First-principles data

DFT (r2SCAN) gives Ag2CdSiS4 (Pmn21) an a of 7.649 angstrom, a unit-cell parameter b of 7.043 angstrom and a c-axis length of 6.606 angstrom. In experiments on Ag2CdSiS4 (Pmn21), a = 7.957 Å (single crystal, 294 K, single-crystal X-ray diffraction, on the paper's own axes).

PET-OMat-S (machine-learned potential) predicts that the point defect In_{Si} in Cu2SiSSe2 (Cmc21) (1-in-6 replacement) has a substitutional energy of -0.3 eV.

hybrid DFT (HSE06) predicts that the neutral point defect Mg_{i} in Zn2CdMg3O6 (C222) (24-atom supercell, elemental reference states) (remark: doubtful: it includes the strain energy of another functional's geometry) has a formation enthalpy of 2.9 eV.

DFT-PBEsol predicts that the (110) surface of Cs2Zn2STe2 (C2/m) (8.2 Å film) has a conduction band minimum below the vacuum level of 1.7 eV.

DFT-PBEsol predicts that the CuMgBa (100) surface (P4/nmm) (t_film = 10.8 Å) has an average DOS within approximately ±0.2 eV of the Fermi level of 0.788 states/eV per atom.

r2SCAN+SOC gives Nb substituting for Ta (next to 12 Cr, 3 Hf and 1 Ta) in HfTa2Cr8Al (P3m1) (1 in 6) a substitutional energy of 0.2 eV.

GAM predicts that ZnCu2O4 (R3m) has an average DOS within approximately ±0.4 eV of the Fermi level of 0.726 states/eV per atom.

DFT (r2SCAN) gives the neutral point defect V_{Co} (site 2 of 3) in Al6Co3RhRu2 (Pm) (36-atom supercell, elemental reference states) a formation enthalpy of 1.4 eV.

MS0 gives Al substituting for Mg in MgLa4Zn (P4/mmm) (1 in 4) an average DOS within approximately ±0.4 eV of the Fermi level of 1.156 states/eV per atom.

vdW-DF-cx gives Fe3TiC (Pm-3m) an average DOS within approximately ±0.4 eV of the Fermi level of 0.666 states/eV per atom.

DFT-PBEsol predicts that the AlYSi (10-10) surface (P-62m) (t_film = 6.0 Å) has a calculated bandgap of 0.0 eV.

r2SCAN+SOC predicts that the point defect Pd_{Ru} in Ru2B3 (P63/mmc) (1-in-16 replacement) has an average DOS within approximately ±0.4 eV of the Fermi level of 0.216 states/eV per atom.

DFT-PBEsol predicts that In4BiSb3O8 (R-3m) has a Γ-point frequency of the computational cell's topmost phonon branch of 514.3 cm⁻¹.

DFT (r2SCAN) gives Ti3Se2 (I4/mmm) an average DOS within approximately ±0.4 eV of the Fermi level of 0.552 states/eV per atom.

DFT (r2SCAN) gives Ni2Ru4ScHf5 (I4/mmm) an average DOS within approximately ±0.4 eV of the Fermi level of 0.578 states/eV per atom, a Γ-point frequency of the computational cell's topmost phonon branch of 280.4 cm⁻¹ and a Sc3Ru2Ni–Hf3Ru2Ni mixing energy (P4/mmm endmembers as reference) of -14.90 meV atom⁻¹.

hybrid DFT (HSE06) gives the (11-20) surface of In3GaP2Sb2 (R3m) (4.3 Å film) a calculated lowest direct band-gap energy E_dir of 2.167 eV.